Q: What does r2SCAN give for the rock-salt strontium sulfide (001) surface (slab thickness = 17.7 Å)?
A: The electron affinity is 1.97 eV.

Task: estimate the PBE result for Hf2SnGeO8 in Pm.
Answer: cell volume per atom 11.7 Å³/atom

Q: What does revPBE give for the (11-20) surface of Li2TaNbO6 in R-3 (7.8 Å film) (remark: doubtful: it includes the strain energy of another functional's geometry)?
A: The surface formation energy is 1.03 J m-2.

Task: estimate the HSE06 result for a two-dimensional crystal of Sn₂AsBr in No. 31 (1-layer slab).
Answer: electron affinity 4.45 eV

Q: What does PBE give for the fcc copper (001) surface (slab thickness = 5.4 Å)?
A: The workfunction is 4.50 eV.
In experiments on the (001) surface of Cu (Fm-3m), the work function is 4.6 eV (single crystal, (001) face).

Q: What does MACE-MPA-0 (machine-learned potential) give for ordered In₀.₂Ga₀.₈Sb in No. 8?
A: The bulk modulus B is 47 GPa.

Task: estimate the PBE result for the NiFeGeSi (100) surface in No. 4 (slab thickness = 4.5 Å) (remark: doubtful).
Answer: average nearest-neighbor distance ⟨dNN⟩ 2.358 Å, separation of the film's two opposite outermost atomic planes 3.053 Å and minimum nearest-neighbour distance 2.294 Å

Task: estimate the LDA+U result for ordered PbHf₀.₅Ti₀.₅O₃ in No. 87.
Answer: effective mass of electrons 0.27 m_0

Q: What does PBEsol give for a neutral nitrogen-site vacancy (site 5 of 5) in NbTi₂Hf₂N₅ in No. 44 (vs. pure elements, 50 atoms/cell)?
A: The formation energy is 2.54 eV.

Q: What does SevenNet-l3i5 (machine-learned potential) give for a zinc substitutional on aluminum (site 2 of 5) in ordered W₀.₅Mo₀.₅Al₅ in No. 149 (1/30 substitution)?
A: The substitution energy is 0.52 eV.

Task: estimate the r²SCAN+D3(BJ)-ATM result for As₂SSeBrCl in No. 6.
Answer: calculated Eg 1.47 eV

Q: What does RPBE give for a neutral B vacancy in B2Te5 in I4/m (28-atom cell, Te-rich) (remark: doubtful: it includes the strain energy of another functional's geometry)?
A: The formation energy is 1.19 eV.

Task: estimate the vdW-DF-cx result for Al₂GaB₂N₅ in No. 160.
Answer: calculated widest DOS gap near the Fermi level EF 2.840 eV and calculated gap between the highest occupied and lowest unoccupied levels 2.840 eV

Task: estimate the MACE-MPA-0+D3(BJ) (machine-learned potential) result for 3C-SiC in F-43m.
Answer: G_Hill 160.8 GPa, VRH Young's modulus 388.8 GPa, C11 349.3 GPa, C12 158.9 GPa, C44 228.5 GPa and Voigt-Reuss-Hill Poisson ratio ν_VRH 0.209
Experimentally, it has a shear modulus of 192 GPa (zinc blende (3C, beta), quoted earlier experiment), a Young's modulus of 440 GPa (polycrystal, CVD, over 99.99% dense), a C11 of 390 GPa (cubic), a C12 of 142 GPa (zinc blende (3C, beta), quoted earlier experiment), a C44 of 256 GPa (β, single crystal, 298 K) and a Poisson's ratio of 0.192 (β, ZnS type).

Q: What does PBEsol give for ordered Hf₀.₅Ti₀.₅O₂ in No. 31?
A: The calculated Eg is 3.36 eV.
When Hf0.5Ti0.5O2 (orthorhombic, Pbcn) is measured, the optical gap is 3.42 eV (film, annealed, indirect allowed transition, XPS Hf:Ti 0.38:0.62, optical absorption).

Task: estimate the r²SCAN+rVV10 result for the ordered In₀.₈Al₀.₂P₀.₆As₀.₄ (112̄0) surface in No. 160 (slab thickness = 6.2 Å).
Answer: IP 5.42 eV

Q: What does PBE+U give for a tin substitutional on iron in rhombohedral bismuth ferrite in No. 161 (1/6 substitution)?
A: The total magnetization of the cell is 3.996 μB and the maximum atom-resolved spin moment is 4.286 μB.

Q: What does PET-OMat-S (machine-learned potential) give for Ti₂ZrN₃ in No. 71?
A: The lowest q = 0 optical phonon frequency ν_opt (minus sign if imaginary) is 161.5 1/cm.

Q: What does SCAN give for Bi substituting for Sn in antifluorite Mg2Sn in Fm-3m (1 in 8)?
A: The DOS near EF (about ±0.4 eV) is 0.135 states/eV per atom.

Q: What does RPBE+D3 give for a (110) film of InP (about 8 Å thick, with Sb for the outermost P)?
A: The electron affinity is 3.57 eV.

Q: What does PBE give for a neutral tantalum-site vacancy (site 1 of 3) in Ta₃Ti₃C₄Si₂ in No. 156 (cell size N_atoms = 48)?
A: The DOS near EF (about ±0.4 eV) is 0.334 states/eV per atom.

Task: estimate the PBEsol result for BVS₄ in No. 82 (remark: doubtful).
Answer: directionally averaged hole effective mass (harmonic mean) 1.204 m_0

Q: What does PBEsol give for the NiAs-type nickel(II) telluride (112̄0) surface (slab thickness = 4.0 Å)?
A: The workfunction is 4.30 eV.

Task: estimate the rSCAN result for B2 CoBe.
Answer: DOS near EF (about ±0.2 eV) 0.857 states/eV per atom, average vF 3.803 10⁵ m/s, spin polarisation of the electronic states near the Fermi level -63.80 % and maximum atom-resolved spin moment 0.508 μB

Task: estimate the WC result for a neutral nitrogen-site vacancy (next to 3 In and 3 Sc) in ordered Sc₀.₅In₀.₅N in No. 166 (vs. pure elements, 32 atoms/cell) (remark: doubtful: it includes the strain energy of another functional's geometry).
Answer: formation energy 2.86 eV

Q: What does HSE06 give for the (100) surface of AgO4I in I-42m (13.0 Å film) (remark: doubtful: the step to a band edge, which was taken from another method's bands, may not hold here)?
A: The calculated Eg is 1.48 eV.
Experimentally, bulk AgO4I (I41/a) has an optical gap of 1.69 eV (powder, direct, UV-vis diffuse reflectance).

Q: What does PBE give for Al₃NiPd in No. 156?
A: The calculated Eg is 0.00 eV.

Task: estimate the r2SCAN result for a platinum substitutional on nickel in NiPdCoSi₆ in No. 156 (1/4 substitution).
Answer: DOS near EF (about ±0.4 eV) 0.170 states/eV per atom

Q: What does PBEsol give for the (11-20) surface of NiPt in R-3m (5.3 Å film)?
A: The DOS near EF (about ±0.2 eV) is 1.771 states/eV per atom, the spin polarisation of the electronic states near the Fermi level is -69.85 % and the maximum atom-resolved spin moment is 0.935 μB.

Task: estimate the PBEsol result for Si substituting for Al in Al2PSb in P-4m2 (1 in 16).
Answer: lattice parameter along the a axis 4.103 Å, c-axis lattice parameter 5.778 Å, average distance from the impurity site to the 4 nearest atoms 2.454 Å and relative change in volume per atom -0.725 %

Task: estimate the PBE+rVV10L result for the (100) surface of WMoN2 in Pnnm (7.3 Å film).
Answer: workfunction 4.63 eV

Task: estimate the PBE result for the (11-20) surface of AlGaO3 in R3c (7.3 Å film).
Answer: calculated Eg 2.35 eV
Experiment gives AlGaO3 (alloy, R-3c) a band gap of 6.45 eV (film, XPS energy-loss onset).